NbW2S5Se, sheet, +1.5% uniaxial strain along a shortest lattice vector by GFN1-xTB (tight binding) → density of states within about 0.2 eV of the Fermi energy 0.613 states/eV per atom, strain energy 1.594 meV/atom, in-plane uniaxial stress (+ tensile, − compressive) 1.229 N/m
HfO9Pb3Zr2 (space group Cmmm, No. 65) by SevenNet-0 (machine-learned potential) → lowest zone-center optical phonon frequency (negative if imaginary) -132.3 cm⁻¹
Br4CuIn (space group P2/m, No. 10) by LDA (remark: without LO-TO splitting) → highest-frequency Γ mode without LO–TO splitting 206 cm⁻¹
Ni (space group Fm-3m) by LDA → bulk elastic modulus 253 GPa [observed: bulk modulus 190 GPa (polycrystal, 300 K)]
hexagonal Gd2O3 by PET-OMat-S (machine-learned potential) → elastic constant C44 67.59 GPa
AlBNP (space group P-6m2, No. 187), (0001)-plane biaxial strain: -2.4% by PBE+D3(BJ) (remark: without LO-TO splitting) → highest-frequency Γ mode without LO–TO splitting 1115 cm⁻¹
AlCuSe4Si (space group I-4, No. 82) by PBE → ΔHf -0.54 eV/atom
Ge2TiZr (space group P4/mmm, No. 123) by vdW-DF-cx → ΔHf -0.62 eV/atom
cubic BrTl (space group Pm-3m, No. 221) by PBE → calculated direct gap Eg,dir 1.936 eV [observed: smallest direct gap 3.02 eV]
AlN2Sc (space group P4/mmm, No. 123), (100)-plane biaxial strain: +2.4% by PBEsol → volume 10.3 A^3/atom
CCrNW (space group I-4m2, No. 119), pressurized to 4 GPa by LDA → density of states within about 0.2 eV of the Fermi energy 0.671 states/eV per atom, spin polarisation near the Fermi level 13.26 %, maximum spin magnetic moment on a single atom 1.603 μ_B
GaInN2 (space group Pmc21, No. 26), [001] axis strained uniaxially by -1% by PBE → volume 13.7 A^3/atom
RuSi (space group F-43m, No. 216) by WC → calculated direct gap Eg,dir 0.459 eV [observed: RuSi (P213): band gap 0.31 eV (activated resistivity)]
F12HfSnTl4 (space group P-3m1, No. 164) by LDA → ΔHf -2.71 eV/atom
WMo5N6 (space group P-3m1) by PBE → unit-cell parameter a 2.854 Å, c-axis length 17.13 Å, crystal density 10.28 g/cm^3, average nearest-neighbor distance ⟨dNN⟩ 2.174 Å
ClNi3PSn2 (space group R3m, No. 160), +2% uniaxial deformation along [11-20], cell otherwise fixed by PBE → average nearest-neighbor distance ⟨dNN⟩ 2.335 Å, minimum distance from Sn to its nearest neighbors 2.654 Å, longest Sn–neighbour distance in the first coordination sphere 3.322 Å
Pt2SSe3 (space group P21/m, No. 11), [001] axis strained uniaxially by -1.5% by PBE+D3(BJ) → density of states within about 0.4 eV of the Fermi energy 0.220 states/eV per atom, strain energy 1.834 meV/atom, uniaxial stress (tension positive) -2.003 GPa
NaZnF3 (space group Pnma) by r2SCAN → volume 11.5 A^3/atom [observed: volume 11.72 Å³/atom (293 K, diffraction)]
Co (space group Fm-3m) by LDA (VWN) → magnetization M 1.60 μB/atom [observed: saturation moment per atom 1.7 μB (fcc, bulk phase value)]
In2S3 (space group R-3m, No. 166), (0001)-plane biaxial strain: -1.5% by r²SCAN+rVV10 (remark: without LO-TO splitting) → highest-frequency Γ mode without LO–TO splitting 307 cm⁻¹ [observed: unstrained In2S3 (tetragonal defect spinel, I41/amd): highest zone-centre phonon 367 cm⁻¹ (Raman scattering)]
CN3Ti4 (space group Cmmm, No. 65), (001)-plane biaxial strain: -1% by PBEsol → volume 9.3 A^3/atom
Mo2S2SeTe, sheet by r2SCAN (remark: doubtful) → electron affinity (EA) 3.57 eV
C3Si3Sn2Ta2 (space group R3m, No. 160) by LDA → density of states within about 0.2 eV of the Fermi energy 0.614 states/eV per atom
Al2N4ScY (space group C2, No. 5) by PW91 → ΔHf -1.38 eV/atom
In2STe (space group P4/mbm, No. 127) by PBEsol → ΔHf -0.34 eV/atom
A15 Nb3Pt (space group Pm-3n), +3% biaxial strain in the (111) plane, other dimensions held by r2SCAN → average nearest-neighbor distance ⟨dNN⟩ 2.709 Å, minimum distance from Pt to its nearest neighbors 2.928 Å, longest Pt–neighbour distance in the first coordination sphere 2.967 Å
BKLi2N2 (space group I4/mmm, No. 139) by PET-MAD-S 1.6 (machine-learned potential) → elastic constant C44 23.38 GPa
chalcopyrite CuSe2Tl, (001)-plane biaxial strain: +0.75% by HSE06 → calculated bandgap 0.00 eV
Au2In (space group P63/mmc), at 5 GPa by PBE → calculated bandgap 0.00 eV
PtSe8SnZr2, 2D sheet, -0.8% uniaxial strain along the shortest lattice vector by LDA → electron affinity (EA) 5.34 eV
AuCu5Sn6 (space group C2/m, No. 12), (010)-plane biaxial strain: -1.5% by PET-OMat-S (machine-learned potential) → volume 20.0 A^3/atom
t-HfO2, pressurized to 6 GPa by HSE06@PBE → calculated direct gap Eg,dir 6.649 eV [observed: HfO2 (phase not stated) at ambient pressure: smallest direct gap 5.9 eV]